{"formula": "Pt2Si3", "sg": "P-3m1", "xc": "PW91", "density of states within about 0.2 eV of the Fermi level [states/eV per atom]": 0.451}
{"formula": "Al2SbAs", "sg": "P-4m2", "xc": "DFT-PBEsol", "bulk modulus [GPa]": 62}
{"formula": "HfNiGe", "sg": "F-43m", "xc": "DFT-PBE", "elastic constant C44 [GPa]": 86.87, "Poisson's ratio (Hill average)": 0.257, "longitudinal speed of sound in a polycrystal [km/s]": 4.993, "transverse speed of sound in a polycrystal [km/s]": 2.857, "elastic Debye temperature [K]": 369.2}
{"formula": "GaBPSb", "sg": "P3m1", "case": "+1.5% biaxial strain in the (0001) plane", "xc": "DFT-r2SCAN", "energy relative to the unstrained cell [meV/atom]": 6.168, "mean in-plane stress, positive in tension [GPa]": 3.373}
{"formula": "alpha-boron", "sg": "R-3m", "xc": "mBJ", "calculated smallest direct gap [eV]": 1.966, "experiment": "B (amorphous): smallest direct gap 2.08 eV (298 K, onset of direct absorption, tentative assignment, 0.37 um film, optical absorption)"}
{"formula": "aluminum", "sg": "Fm-3m", "case": "at 12 GPa", "xc": "rSCAN", "volume [Å³ per atom]": 14.4, "experiment": "Al (Fm-3m) at ambient pressure: volume 16.60 Å³/atom (diffraction)"}
{"formula": "WTaNb2C4", "sg": "P4/mmm", "xc": "DFT-r2SCAN", "remark": "doubtful", "density of states within about 0.2 eV of the Fermi level [states/eV per atom]": 0.371}
{"formula": "sphalerite zinc telluride", "xc": "GLLB-SC", "hole mass (harmonic mean over directions) [m_e]": 0.213, "experiment": "hole mass 0.68 m_e (zincblende, 300 K)"}